Calculated properties

## Li₃I₂Br(001) slab (Cmc2₁)
r2SCAN+rVV10 results
surface energy: 0.26 J/m2

## SrCa₁₅YCu₃₁O₆₄ (P1)
r2SCAN+U results
density: 5.05 g/cm³

## La₄BiAs₃ (I4/mmm)
r2SCAN+rVV10 results
bulk modulus: 66 GPa

## zinc blende GaSb (F4̄3m)
DFT-HSE06 results
calculated band gap: 0.86 eV
measured: band gap 0.81 eV (zinc blende, 0 K, temperature-dependent photoluminescence)

## Sc₂Si (Pnma)
DFT-r2SCAN results
bulk modulus: 80 GPa

## CsNa₂SrPd₆B₂ (P6/mmm), face: (0 0 1)
DFT-r2SCAN results
mean surface energy of the equilibrium shape: 0.52 J/m²
share of the equilibrium shape on its main form of face: 55 %
flatness of the equilibrium shape: 2.38
elongation of the equilibrium shape: 1
sphericity of the equilibrium shape: 0.77
formation energy of a 5 nm particle: -0.250 eV per atom

## Ra₆SbAs₂ (C2/m)
r2SCAN+D4 results
calculated band gap: 0.00 eV

## AgAu6Sc7O14 (P-1), (-3122) surface
DFT-r2SCAN results
surface energy: 0.82 J/m2

## Sr₁₆Bi₇PdPtSc₇O₄₈(11̄0) slab (P1)
DFT-r2SCAN results
surface energy: 1.17 J/m2

## Ca3CdO4 (P-3m1)
r2SCAN+rVV10 results
shear modulus: 74 GPa
Young's modulus: 187 GPa

## CsPdPtGe₂(001) slab (I4̄m2), slab: large
DFT-r2SCAN results
adsorption energy of H by r2SCAN: 0.42 eV
adsorption energy of CO by r2SCAN: -0.37 eV
adsorption energy of H less that of CO by r2SCAN: 0.79 eV

## NiNbO₃ (P1̄)
r2SCAN+rVV10 results
formation energy: -2.14 eV/atom